{"formula": "monoclinic double perovskite strontium gadolinium tantalate", "xc": "r2SCAN meta-GGA", "V/N [A^3/atom]": 14}
{"formula": "tetragonal RbLa₂I₄Br", "sg": "I4/mcm", "xc": "HSE06+D3", "V/N [A^3/atom]": 34}
{"formula": "FeSbTe", "sg": "P21/c", "xc": "r2SCAN+rVV10", "V/N [A^3/atom]": 20}
{"formula": "tetragonal KAgSe (potassium silver selenide)", "sg": "P4/nmm", "xc": "DFT (PBE)", "V/N [A^3/atom]": 27, "observed": "volume 25.84 Å³/atom (diffraction)"}
{"formula": "tetragonal Mg₂FeO₄ (magnesium iron oxide)", "sg": "I4₁/amd", "xc": "r2SCAN+U", "V/N [A^3/atom]": 10}
{"formula": "tetragonal intermetallic Ti₂NbPb", "sg": "P4₂/mmc", "xc": "r2SCAN meta-GGA", "V/N [A^3/atom]": 19}
{"formula": "cubic CsRbPdI₆ (cesium rubidium palladium iodide)", "sg": "F4̄3m", "xc": "HSEsol", "V/N [A^3/atom]": 39}
{"formula": "tetragonal digallium pentatelluride", "sg": "I4/m", "xc": "r2SCAN+D4", "V/N [A^3/atom]": 32}
{"formula": "rhombohedral Li₃Mn₂In₃O₈ (lithium manganese indium oxide)", "sg": "R3m", "xc": "r2SCAN+U", "V/N [A^3/atom]": 11}
{"formula": "Ti2Ni", "sg": "Fddd", "xc": "DFT (PBE)", "V/N [A^3/atom]": 15, "observed": "Ti2Ni (Fd-3m): volume 15.11 Å³/atom (diffraction)"}
{"formula": "trigonal Ni₂Al₂Si (nickel aluminum silicide)", "sg": "P3̄m1", "xc": "r2SCAN meta-GGA", "V/N [A^3/atom]": 13}
{"formula": "Tl3MnFeS4", "sg": "C2", "xc": "r2SCAN meta-GGA", "V/N [A^3/atom]": 26}